NiTiSi (space group F$\bar{4}$3m, #216) | revPBE | lowest zone-centre optic mode frequency (negative when imaginary): 290.1 cm⁻¹
ordered ZnSe$_{0.5}$Te$_{0.5}$ (space group Amm2, #38) | DFT (PBEsol) | DOS near E$_F$ (about ±0.2 eV): 0.257 states/eV per atom | avg. Fermi velocity v$_F$: 4.830 10⁵ m/s
NbSi$_7$C$_8$ (space group R3m, #160) | GFN1-xTB (tight binding) | DOS near E$_F$ (about ±0.4 eV): 0.228 states/eV per atom
Al$_{10}$TiW (space group P312, #149), ε = -3% along [0001], all other strain components zero | DFT (PBEsol) | elastic strain energy: 10.92 meV per atom | axial stress under uniaxial loading (tensile positive): -7.386 GPa
Ge$_2$PbSiN$_4$ (space group I$\bar{4}$, #82) | PET-OMAD-S (machine-learned potential) | lowest zone-centre optic mode frequency (negative when imaginary): -232.7 cm⁻¹
WPb2 (space group P6222), on the lattice of WSn2 | DFT (PBE) | lowest zone-centre optic mode frequency (negative when imaginary): 49.10 cm⁻¹
ordered Mg$_{0.5}$Cd$_{0.25}$Zn$_{0.25}$O (space group Pm, #6) | DFT (PBEsol) | shortest Mg nearest-neighbour distance: 1.930 Å | distance from Mg to its farthest first-shell neighbor: 2.015 Å
MnBiO$_2$F$_2$ (space group C2/c, #15) | PBE+U | V/N: 14.4 A^3/atom
GeSb$_2$STe$_3$, 2D slab, uniaxially strained by -1.6% along a shortest lattice vector | DFT (PBEsol) | elastic strain energy: 1.791 meV per atom | uniaxial membrane stress (negative in compression): -1.567 N/m
GeSi$_2$N$_4$ (space group P2$_1$/m, #11), +1.6% biaxial strain parallel to (001) | PET-MAD-S 1.6 (machine-learned potential) | elastic strain energy: 7.216 meV per atom | average in-plane stress (tensile positive): 6.397 GPa
tetragonal lead titanate (space group P4mm, #99), [001] axis strained uniaxially by -2.25% | DFT (PBE) | average strain perpendicular to the loading direction: 0.428 %
RuFe (space group P4/mmm, #123) | r2SCAN+rVV10 (remark: doubtful) | V/N: 11.8 A^3/atom
indium monotelluride (space group C2/m, #12), -1.5% biaxial strain parallel to (001) | PBE+D3 (remark: doubtful: it relaxed to a cell whose proportions differ from the given one's by over 8%) | V/N: 33.3 A^3/atom [experiment: unstrained InTe (Fm-3m): volume 29.22 Å³/atom (diffraction)]
Ba2BiNbO6 (space group P4/mmm) | rSCAN | DOS near E$_F$ (about ±0.2 eV): 0.124 states/eV per atom
MgZn2O3 (space group Imm2) | DFT (PBEsol) | V/N: 11.8 A^3/atom
CsCNSe (space group Pnma, #62) | HSE06@PBE | computed energy gap: 4.86 eV
AlTa$_3$C$_2$ MAX phase, [0001] axis strained uniaxially by +1.5% | DFT (LDA) | DOS near E$_F$ (about ±0.4 eV): 0.186 states/eV per atom | elastic strain energy: 2.963 meV per atom | axial stress under uniaxial loading (tensile positive): 4.976 GPa
ordered KLi$_4$Ta$_{0.5}$Nb$_{0.5}$O$_5$ (space group P1, #1), -0.8% biaxial strain parallel to (010) | hybrid DFT (HSE06) | computed min. direct gap: 5.739 eV
iron (space group Fm$\bar{3}$m, #225) | SCAN (remark: doubtful) | C44: 285.8 GPa | polycrystalline Poisson's ratio ν (Hill average): 0.264 | polycrystalline longitudinal sound velocity: 7.986 km s⁻¹ | polycrystalline transverse sound velocity: 4.520 km s⁻¹ | Θ$_D$ (elastic): 699.2 K [experiment: Fe (Im-3m): Poisson's ratio 0.29 (polycrystal, 295 K), longitudinal speed of sound 5.94 km/s (polycrystal), transverse speed of sound 3225 m/s (polycrystal, soft iron); Fe (α, bcc, Im-3m): Debye temperature 467 K]
YSi$_2$NbO$_8$ (space group I$\bar{4}$, #82) | SevenNet-l3i5 (machine-learned potential) | lowest zone-centre optic mode frequency (negative when imaginary): 157.4 cm⁻¹
VTiHfN$_3$ (space group P$\bar{3}$m1, #164), P$\bar{3}$m1-ordered, unlike-pair fraction 0% | DFT (r2SCAN) | formation energy per atom: -1.68 eV/atom
lithium tetrabromoaluminate (space group Cmmm, #65) | PBE+D3(BJ) (remark: without LO-TO splitting) | maximum zone-center phonon frequency (no LO-TO splitting): 356 cm⁻¹
VHfSiO$_6$ (space group P3m1, #156), under 10 GPa pressure | DFT (PBE) | net spin moment: 0.11 μB/atom
potassium sulfide (space group Fm$\bar{3}$m, #225) | DFT (PBE) | computed min. direct gap: 2.498 eV
MoSSe (space group P6$_3$mc, #186) | PBE+D3(BJ) | static ε$_r$: 14.1
Ga$_2$InScO$_6$ (space group R3, #146) | MACE-MPA-0+D3(BJ) (machine-learned potential) | formation energy per atom: -2.40 eV/atom
In$_3$PAsSb (space group Cm, #8), ε = +3% along [100], all other strain components zero | DFT (PBEsol) | elastic strain energy: 7.099 meV per atom | axial stress under uniaxial loading (tensile positive): 2.870 GPa
InAlN2 (space group P3m1), at 15 GPa | DFT (PBEsol) | cell length a: 3.213 Å | length of lattice vector c: 5.336 Å | calculated density: 5.913 g/cm3 | average nearest-neighbour interatomic distance: 1.905 Å | shortest In nearest-neighbour distance: 2.050 Å | distance from In to its farthest first-shell neighbor: 2.116 Å
VTiCN (space group P4/mmm), +2% uniaxial strain along [001], other dimensions held | DFT (LDA) | DOS near E$_F$ (about ±0.2 eV): 0.530 states/eV per atom | avg. Fermi velocity v$_F$: 4.928 10⁵ m/s | axial stress under uniaxial loading (tensile positive): 13.08 GPa
SnHfS$_4$ (space group Cmmm, #65), biaxially strained by +2% in the (001) plane, cell otherwise fixed | DFT (PBE) (remark: doubtful) | DOS near E$_F$ (about ±0.2 eV): 0.075 states/eV per atom
InScSe$_2$Te, 2D slab | hybrid DFT (HSE06) | computed energy gap: 0.90 eV
Ti$_3$CaBa$_2$O$_9$ (space group Cmmm, #65), +2.4% shear, axes [001] and [100] | DFT (PBEsol) (remark: doubtful: the result may have an error that comes from the set-up or the analysis) | effective mass of electrons: 0.56 m_0